Simulation summary

* hexagonal InS (indium sulfide) in P63/mmc, at 8 GPa: TASK hole effective mass (harmonic mean over directions) 0.387 m_e
* tetragonal Cu2MnHfS4 (copper manganese hafnium sulfide) in I-42m, +2% biaxial strain in the (010) plane: LDA+U net spin moment 0.00 μB/atom
* monoclinic Ag2HgPbS2Te2 in C2, +2% uniaxial strain along [010]: DFT (r2SCAN) unit-cell parameter a 13.69 Å, unit-cell edge length b 6.275 Å, c-axis length 6.174 Å, ρ_calc 6.570 g/cm^3, average nearest-neighbor distance 2.607 Å, shortest Pb nearest-neighbour distance 2.589 Å
* orthorhombic Ag2CoGeSe4 in Pmn21, spins up-down-up-down: DFT (PBEsol) electronic density of states near the Fermi level (within about 0.4 eV) 0.461 states/eV per atom, maximum site-projected spin moment 1.833 Bohr magnetons, E − E(parallel-spin start) -43.88 meV per Co atom
* tetragonal TaS (tantalum sulfide) in I41md: vdW-DF3-opt2 electronic density of states near the Fermi level (within about 0.2 eV) 0.495 states/eV per atom, Fermi velocity averaged over the Fermi surface 5.107 10⁵ m/s
* hexagonal InGaO3 (indium gallium oxide) in P61: HSEsol calculated band gap Eg 3.54 eV; vs observed: InGaO3 (β-Ga2O3 type, C2/m): band gap 3.3 eV (approximate)
* cubic ordered Mg0.25Cd0.75Te in P-43m: PET-OMat-S (machine-learned potential) mean atomic volume 35.9 Å3/atom
* orthorhombic Ti2Ni3 intermetallic in Cmcm, +2% uniaxial strain along [100]: DFT (r2SCAN) mean atomic volume 12.7 Å3/atom
* orthorhombic ordered BaS0.25Se0.75 in Cmmm: DFT (PBEsol) lowest zone-center optical phonon frequency (negative if imaginary) 53.53 cm^-1
* isoferroplatinum (FePt3), -0.8% biaxial strain in the (001) plane: SevenNet-0 (machine-learned potential) (remark: not the ground state) mean atomic volume 14.6 Å3/atom; vs observed: unstrained FePt3 (Pm-3m): volume 14.42 Å³/atom (diffraction)
* trigonal CuAuNiSn2 intermetallic in P3m1: DFT (LDA) lowest zone-center optical phonon frequency (negative if imaginary) 57.16 cm^-1
* rhombohedral GaS (gallium sulfide) in R-3m, -1% biaxial strain in the (10-10) plane: rev-vdW-DF2 mean atomic volume 21.5 Å3/atom; vs observed: unstrained GaS (P63/mmc): volume 21.57 Å³/atom (diffraction)
* BaLuO6I in P312: SevenNet-0 (machine-learned potential) mean atomic volume 16.9 Å3/atom
* scotlandite (PbSO3), +1.2% shear strain between [010] and [100]: DFT (r2SCAN) me* 0.69 m_e
* Sm3InO in Pm-3m: MACE-MPA-0 (machine-learned potential) (remark: without LO-TO splitting) highest phonon wavenumber at q = 0 (without LO–TO splitting) 301 cm^-1
* trigonal Hf6C (hafnium carbide) in P-31m: PET-OMAD-S (machine-learned potential) mean atomic volume 19.5 Å3/atom